Calculated properties

PBEsol run on hexagonal LaInGa [P-6m2], biaxially strained by +1.5% in the (10-10) plane, cell otherwise fixed finished: density of states within about 0.2 eV of the Fermi level = 0.557 states/eV per atom, mean Fermi velocity = 4.956 10⁵ m/s, energy relative to the unstrained cell = 4.817 meV/atom, mean in-plane stress, positive in tension = 2.096 GPa
PBEsol run on CsLaFeTaO6 [F-43m] finished: net magnetic moment = 0.50 μB per atom
PBEsol run on wurtzite GaN [P63mc] finished: mean electronic relative permittivity = 6.077, long-wavelength refractive index (mean over directions) = 2.465 [expt.: electronic permittivity 5.35, refractive index 2.33 (hexagonal, at 1240 nm, at 1 eV)]
LDA run on hexagonal TiWN2 [P-6m2], at 4 gigapascals finished: density of states within about 0.2 eV of the Fermi level = 0.454 states/eV per atom, mean Fermi velocity = 2.328 10⁵ m/s
PBE run on ferroelectric LiNbO3 finished: computed smallest direct gap = 3.366 eV [expt.: smallest direct gap 4.12 eV (optical absorption)]
PBE run on CuSiSb2 [P4/mmm], at 4 GPa finished: volume = 19.8 Å³ per atom
PET-OMAD-S (machine-learned potential) run on 2H-CuGaO2 [P63/mmc], -1.5% biaxial strain in the (0001) plane (remark: without LO-TO splitting) finished: highest zone-center phonon frequency = 750 cm⁻¹ [expt.: unstrained CuGaO2 (rhombohedral delafossite, R-3m): highest zone-centre phonon 729 cm⁻¹ (Raman spectroscopy)]
PBEsol run on rhombohedral ordered In0.5Al1.5O3 [R3] (remark: without LO-TO splitting) finished: highest zone-center phonon frequency = 702 cm⁻¹